Calculated properties

When RbLiZnS2 (C2/c) is calculated with DFT (r2SCAN), the atomic volume is 22.3 Å3/atom.
We ran DFT (r2SCAN) on NaCd₂InSe₃S (Cm, no. 8) (on the lattice of NaCd2GaSe3S) and found that its total (electronic + ionic) dielectric constant is 8.4.
We ran DFT-PBEsol on KNbS₂ (P-6m2, no. 187) and found that its bulk modulus is 78 GPa.
We ran HSEsol on V₂Se (P4/nmm, no. 129) and found that its density of states within about 0.4 eV of the Fermi energy is 0.569 states/eV per atom.
When CdHgZn₃Te₅ (R3m, no. 160) is calculated with DFT (r2SCAN) (remark: doubtful), the average lattice thermal conductivity at 300 K is 2.404 W/m-K and the lattice thermal conductivity (κ_xx + κ_yy + κ_zz)/3 at 300 K with one isotope per element is 2.447 W/m-K.
We ran PET-OMat-S (machine-learned potential) on CdGeAsSb (Cc, no. 9) (-1% biaxial strain in the (100) plane) and found that its atomic volume is 29.1 Å3/atom.
We ran DFT (r2SCAN) on Zn₃S₂Te (P3m1, no. 156) and found that its electron effective mass is 0.17 m₀.
As measured, Ga2Te5 (I4/m) has a smallest direct gap of 1.36 eV (film, optical absorption corrected for scattering). We ran HSE12 on Ga₂Te₅ (I4/m, no. 87) (+2.25% uniaxial strain along [100]) and found that its computed smallest valence-to-conduction band gap at the same k-point is 1.985 eV, its elastic strain energy is 1.821 meV atom⁻¹ and its σ (uniaxial, tension positive) is 0.763 GPa.
When Sr₄ZnCdP₂As₂ (Pm, no. 6) is calculated with SevenNet-l3i5 (machine-learned potential) (remark: without LO-TO splitting), the ω_max(Γ) is 327 1/cm.
When EuAgSeF (P4/nmm, no. 129) (+3% uniaxial strain along [110]) is calculated with DFT (r2SCAN), the net spin moment is 1.75 μB per atom.
When CsTlPdS₂ (Cm, no. 8) is calculated with HSEsol, the frequency of the highest optical mode at Γ in the computed cell is 344.6 1/cm.
When HfTiTaN₃ (I4mm, no. 107) is calculated with MACE-MPA-0 (machine-learned potential), the ΔH_f is -1.52 eV per atom.
We ran DFT (LDA) on BaSrCa₂O₂S₂ (P3m1, no. 156) and found that its ΔH_f is -2.54 eV per atom.
When CdO (P6₃/mmc, no. 194) is calculated with DFT-PBEsol, the density of states within about 0.2 eV of the Fermi energy is 0.153 states/eV per atom, the average Fermi velocity is 1.755 10⁵ m/s, the Hill shear modulus is 24.46 GPa, the polycrystalline Young's modulus (Hill) is 68.60 GPa, the E − E_rocksalt is 31.88 meV atom⁻¹ and the Poisson's ratio (Voigt–Reuss–Hill average) is 0.402.
When Zr₃Nb₃N₄ (R32, no. 155) is calculated with DFT-PBEsol, the density of states within about 0.2 eV of the Fermi energy is 0.518 states/eV per atom, the Hill shear modulus is 122.2 GPa, the polycrystalline Young's modulus (Hill) is 315.4 GPa, the elastic tensor component C11 is 429.8 GPa, the elastic tensor component C12 is 131.4 GPa and the elastic tensor component C13 is 185.3 GPa.
We ran PET-OMAD-S (machine-learned potential) on GaAl₂BAs₄ (Pm, no. 6) and found that its ΔH_f is -0.19 eV per atom.
When TaCo2As2 (P-3m1) is calculated with RPA@r2SCAN, the ΔH_f is -0.16 eV per atom.
We ran DFT (r2SCAN) on TiTa₂Mo₃ (Cmm2, no. 35) and found that its atomic volume is 16.5 Å3/atom.
We ran PET-MAD-S 1.6 (machine-learned potential) on RbPbSbBr₆ (P312, no. 149) and found that its ΔH_f is -1.24 eV per atom.
When Hg₂SiTe₄ (I-42m, no. 121) is calculated with DFT (LDA), the ΔH_f is -0.09 eV per atom.
When V₂Pd₈NiRu (C2/m, no. 12) (+2.4% uniaxial strain along [010], other dimensions held) is calculated with DFT-PBEsol (remark: without LO-TO splitting), the ω_max(Γ) is 240 1/cm.
We ran AM05 on alpha-Ti (P6₃/mmc, no. 194) (+2.4% biaxial strain in the (10-10) plane, other dimensions held) and found that its minimum optical phonon frequency ω_min at the Γ point (imaginary modes negative) is 126.0 1/cm.
When HfTiTaSn (P4mm, no. 99) is calculated with DFT-PBEsol, the room-temperature resistivity is 34.8 μΩ-cm.
When PdSe₂F (C222₁, no. 20) (+3% uniaxial strain along [100], other dimensions held) is calculated with r2SCAN+rVV10, the density of states within about 0.2 eV of the Fermi energy is 0.479 states/eV per atom, the elastic strain energy is 4.208 meV atom⁻¹ and the σ (uniaxial, tension positive) is 2.347 GPa.
We ran DFT (r2SCAN) on TiW2C2 (Immm) and found that its density of states within about 0.2 eV of the Fermi energy is 0.397 states/eV per atom.
When Cs₂GeF₂Cl₄ (I4/mmm, no. 139) (+3% biaxial strain in the (001) plane, other dimensions held) is calculated with DFT (r2SCAN), the computed smallest valence-to-conduction band gap at the same k-point is 3.784 eV.
We ran HISS+SOC on BiTaSe₄ (I4₁/a, no. 88) (remark: without LO-TO splitting) and found that its ω_max(Γ) is 264 1/cm.
We ran rev-vdW-DF2 on Nb₃Ge₅As (C2, no. 5) and found that its ΔH_f is -0.30 eV per atom.
When CaSc2TiO6 (R-3) is calculated with r2SCAN+rVV10, the ΔH_f is -3.61 eV per atom.
When SrLaCo₂N₂ (P-4m2, no. 115) is calculated with PBEsol+DMFT, the largest long-lived d-shell local moment in the paramagnetic state is 0.914 μB, the highest instantaneous on-site magnetic moment of the d electrons is 1.652 μB and the ratio of the quasiparticle effective mass to the band mass is 2.806.
When Cs₃AuC₄N₄ (R3c, no. 161) is calculated with DFT (r2SCAN) (remark: doubtful), the hole effective mass m_h* harmonically averaged over directions is 4.808 m₀.
When Eu2Pd3 (Immm) is calculated with DFT (r2SCAN), the ΔH_f is -0.73 eV per atom.